{"formula": "Ba2Pd", "sg": "I4/mmm", "case": "using the Sr2Pd cell parameters", "xc": "PBEsol", "wavenumber of the lowest-lying optical phonon at the Brillouin zone centre (negative if imaginary) [1/cm]": 45.13}
{"formula": "V", "sg": "Im-3m", "case": "initial space group R-3m", "xc": "GAM", "D(E) averaged from about 0.2 eV below to about 0.2 eV above EF [states/eV per atom]": 1.831, "mean carrier speed at the Fermi energy [10⁵ m/s]": 3.733, "structural energy difference ΔE relative to the bcc phase [meV atom⁻¹]": 0.24}
{"formula": "KAuTe", "sg": "F-43m", "experiment": "KAuTe (P63/mmc): volume 30.36 Å³/atom (diffraction)", "xc": "PET-MAD-S 1.6 (machine-learned potential)", "average volume per atom [Å³ per atom]": 29.8}
{"formula": "PNO2F6", "sg": "C2/m", "case": "at 2 GPa", "xc": "SevenNet-l3i5+D3(BJ) (machine-learned potential)", "average volume per atom [Å³ per atom]": 11.3}
{"formula": "Sr3Ga2O6", "sg": "I4/mmm", "xc": "HSE06", "wavenumber of the lowest-lying optical phonon at the Brillouin zone centre (negative if imaginary) [1/cm]": 84.70}
{"formula": "Mg2Al2S3Te2", "sg": "P-3m1", "xc": "HSE06+D3", "calculated minimum direct band gap [eV]": 3.721}
{"formula": "Sn6As5P", "sg": "Cm", "xc": "SCAN+rVV10", "average volume per atom [Å³ per atom]": 27.5}
{"formula": "Ca4GaP", "sg": "P4/mmm", "xc": "PBEsol", "formation energy from the elements [eV/atom]": -0.62}
{"formula": "CsTiO6I", "sg": "P312", "case": "-3% biaxial strain in the (0001) plane, other dimensions held", "xc": "r2SCAN+D3(BJ)", "remark": "without LO-TO splitting", "ω_max(Γ) [1/cm]": 729}
{"formula": "cubic BAs", "case": "at p = 6 GPa", "experiment": "BAs (zincblende, F-43m) at ambient pressure: band gap 1.82 eV", "xc": "DSH", "calculated VBM–CBM gap [eV]": 1.88}
{"formula": "Al4La", "sg": "I4/mmm", "case": "using the Mg4La cell parameters", "xc": "LDA", "D(E) averaged from about 0.2 eV below to about 0.2 eV above EF [states/eV per atom]": 0.639}
{"formula": "Ti2S3", "sg": "C2/m", "xc": "r2SCAN", "average distance from the Ti site to its 6 nearest neighbors [Å]": 2.448}